First-principles data

PBE run on brownmillerite Sr2In2O5 (space group Ima2), -0.8% uniaxial strain along [100] finished: energy relative to the unstrained cell = 0.322 meV/atom, uniaxial stress, positive in tension = -0.776 GPa
PBE run on TiSi (space group Cmmm), -3% biaxial strain in the (001) plane finished: density of states within about 0.2 eV of the Fermi level = 0.533 states/eV per atom, energy relative to the unstrained cell = 16.87 meV/atom, mean in-plane stress, positive in tension = -6.495 GPa
GFN1-xTB (tight binding) run on MoSeS (space group P-3m1), biaxially strained by -0.8% in the (0001) plane (remark: doubtful: it relaxed to a cell whose proportions differ from the given one's by over 8%) finished: calculated smallest direct gap = 0.679 eV
PBE run on NbO2 (space group I41/a) (remark: doubtful: it includes the strain energy of another functional's geometry) finished: energy relative to the C2/m structure = -20.07 meV/atom
B3PW91 run on wurtzite AlN (space group P63mc) finished: calculated band gap = 5.91 eV; vs experimental value: band gap = 6.2 eV (2H, 300 K)
TPSS run on cubic SrSnO3 (space group Pm-3m), under uniaxial strain of -2% in the [111] direction finished: electron effective mass = 0.20 electron masses
WC run on NbTaCo2 (space group P4/mmm) (remark: doubtful) finished: density of states within about 0.2 eV of the Fermi level = 0.956 states/eV per atom, spin polarisation near the Fermi level = 4.59 %
r²SCAN+D3(BJ) run on GeC (space group P-6m2) finished: volume = 11.0 Å³ per atom
PBEsol run on SnGeSi (space group P-3m1), -2.25% uniaxial strain along [11-20] finished: lattice constant a = 4.151 Å, lattice constant c = 10.27 Å, density = 4.833 g/cm³, mean distance to the nearest neighbour = 2.460 Å, shortest distance from Sn to its first shell of neighbours = 2.574 Å, longest distance from Sn to its first shell of neighbours = 2.803 Å
PBE run on CoPtF4 (space group Cmmm) (remark: doubtful: the run may have ended in a false, metastable or unconverged electronic or spin state) finished: calculated band gap = 0.00 eV
r2SCAN run on ZnTiO3 (space group Pm-3m), at p = 8 GPa finished: lattice constant a = 3.762 Å, density = 5.030 g/cm³, mean distance to the nearest neighbour = 2.037 Å; vs experimental value: ZnTiO3 (R-3) at ambient pressure: density = 5.16 g/cm³
PBEsol run on SnWS3Se, sheet finished: density of states within about 0.2 eV of the Fermi level = 0.229 states/eV per atom
PBEsol run on cubic TiH2 finished: volume = 7.0 Å³ per atom; vs experimental value: volume = 7.42 Å³/atom (diffraction)
PBE run on monteponite (CdO) finished: lattice constant a = 4.783 Å, density = 7.796 g/cm³, mean distance to the nearest neighbour = 2.391 Å, shortest distance from Cd to another atom = 2.391 Å; vs experimental value: a = 4.695 Å (cubic), density = 8.3 g/cm³
rev-vdW-DF2 run on SnGe (space group P63/mmc) finished: density of states within about 0.2 eV of the Fermi level = 0.531 states/eV per atom, mean Fermi velocity = 10.41 10⁵ m/s
PBE+D3(BJ) run on Ga7AlP3As5 (space group Cm), under uniaxial strain of +1.5% in the [001] direction finished: calculated band gap = 0.68 eV
PET-OMat-S (machine-learned potential) run on Al6N5P (space group Cm) (remark: without LO-TO splitting) finished: highest zone-center phonon = 770 cm⁻¹
PBE run on CSi2 (space group P-3m1) finished: bulk modulus = 121 GPa
PBE run on Nb2HfN3 (space group C2/m) finished: formation energy = -1.36 eV per atom
r2SCAN run on PbSrTa2O6 (space group P4/mmm), biaxially strained by -0.75% in the (110) plane finished: strain normal to the (110) plane = 0.870 %
PBEsol run on LiCo2GaO4 (space group C2/m) finished: shortest distance from Li to its first shell of neighbours = 1.992 Å, longest distance from Li to its first shell of neighbours = 1.992 Å
PBEsol run on GeScSbSe4 (space group I-4m2), +2.4% strain along the [001] axis, no transverse cell relaxation finished: mean distance to the nearest neighbour = 2.737 Å, shortest distance from Ge to its first shell of neighbours = 2.777 Å, longest distance from Ge to its first shell of neighbours = 2.918 Å
PBEsol run on CoNi3Si8 (space group Pmmm) finished: lattice constant a = 3.794 Å, lattice constant b = 5.341 Å, lattice constant c = 7.583 Å, density = 4.969 g/cm³, mean distance to the nearest neighbour = 2.304 Å, shortest distance from Ni to its first shell of neighbours = 2.312 Å
PBEsol run on HfVTiN3 (space group P3m1) finished: density of states within about 0.4 eV of the Fermi level = 0.508 states/eV per atom
GW (G₀W₀@PBE) run on K3Cl2I (space group P-6m2) finished: calculated smallest direct gap = 5.662 eV
PBE run on hexagonal close-packed Ni finished: volume = 10.9 Å³ per atom; vs experimental value: Ni (Fm-3m): volume = 10.94 Å³/atom (293 K, diffraction)
LDA run on ScVZn2 (space group P4/mmm), FM spin arrangement (remark: doubtful: it relaxed to a cell whose proportions differ from the given one's by over 8%) finished: magnetic moment = 0.00 μB per atom
GFN1-xTB (tight binding) run on GeSi5N8 (space group R-3m), -0.75% biaxial strain in the (0001) plane finished: calculated smallest direct gap = 2.364 eV
PBE run on Bi2Se3, two-dimensional structure (remark: without LO-TO splitting) finished: highest zone-center phonon = 177 cm⁻¹
PBEsol run on WMo3O12 (space group Pm) finished: hole mass (harmonic mean over directions) = 1.719 m_e
PBEsol run on Zn4S3Se (space group P3m1), +1.5% biaxial strain in (11-20), no Poisson relaxation finished: lowest optical phonon at the zone centre (negative if imaginary) = 45.84 cm⁻¹, mean electronic relative permittivity = 6.386, long-wavelength refractive index (mean over directions) = 2.527
PBE run on WMoSe4, sheet finished: ionization energy = 5.18 eV